DFT results

GePd₈ [No. 139] by PBEsol => atomic volume 14 Å^3/atom
Ca6Cd2N [Fm-3m] by BEEF-vdW => atomic volume 30 Å^3/atom
GeLiNaO₆Te [No. 146] by PBEsol => atomic volume 12 Å^3/atom
As₃GaIn₅Sb₃ [No. 25], +2.4% [100] uniaxial strain by PET-OMat-S (machine-learned potential) => atomic volume 32 Å^3/atom
CsInS₂ [No. 166] by LAK => atomic volume 28 Å^3/atom
orthorhombic LaO₃Ti [No. 62], -0.8% [001] uniaxial strain by PBEsol => atomic volume 12 Å^3/atom [measured: unstrained LaO3Ti (Pnma): volume = 12.52 Å³/atom (diffraction)]
HKO [No. 160] by BLYP => atomic volume 17 Å^3/atom [measured: HKO (P21/c): volume = 14.04 Å³/atom (diffraction)]
Pb₃Se₃SnTe [No. 38], biaxially strained by -2% in the (001) plane by r2SCAN => atomic volume 29 Å^3/atom
MnPd₆Ta [No. 123] by OFR2 => atomic volume 15 Å^3/atom
Co₄Ga₂MgNb [No. 123] by MACE-MPA-0 (machine-learned potential) => atomic volume 13 Å^3/atom
Ca2Ga2O5 [Ima2], +2.4% uniaxial strain along [010] by PBEsol => atomic volume 12 Å^3/atom
C₁₃H₁₂Cl₂N₂OZn [No. 2], under 2 GPa by r2SCAN+D3(BJ) => atomic volume 10 Å^3/atom [measured: C13H12Cl2N2OZn (P-1) at ambient pressure: volume = 11.85 Å³/atom (293 K, diffraction)]
Co₇Ru [No. 187] by HSE06 (remark: doubtful: the run may have ended in a false, metastable or unconverged electronic or spin state) => atomic volume 12 Å^3/atom
AgAl₅CuPt [No. 99], -1.5% [001] uniaxial strain by EAM (force field) (remark: doubtful: it relaxed to a cell whose proportions differ from the given one's by over 8%) => atomic volume 16 Å^3/atom
C₁₂H₃₀I₄N₂ [No. 12], under 6 GPa by r2SCAN => atomic volume 9 Å^3/atom [measured: C12H30I4N2 (C2/m) at ambient pressure: volume = 11.72 Å³/atom (295 K, diffraction)]
Sc₃Zn [No. 221] by r2SCAN => atomic volume 21 Å^3/atom